Simulation summary

compound	space group	case	functional	remark	theoretical band gap [eV]	experiment
rhombohedral ordered In$_{0.5}$Ga$_{0.5}$N	R3m	-	vdW-DF-C09	doubtful: the gap is so narrow that the bands may be crossed or inverted	0.1	In0.5Ga0.5N (alloy, wurtzite, P63mc): band gap = 1.75 eV (film, 295 K, optical absorption)
hexagonal TaSiC$_{2}$	P6$_{3}$mc	+1.5% uniaxial strain parallel to [1-100]	GGA-PBEsol	-	0.0	-
graphite (C)	P63/mmc	-1% biaxial strain in the (0001) plane	HSE	-	0.0	unstrained C (graphite, P63/mmc): band gap = 0.0 eV (0 K)
NaCuH2O2	C2	-	HSE03	-	3.4	-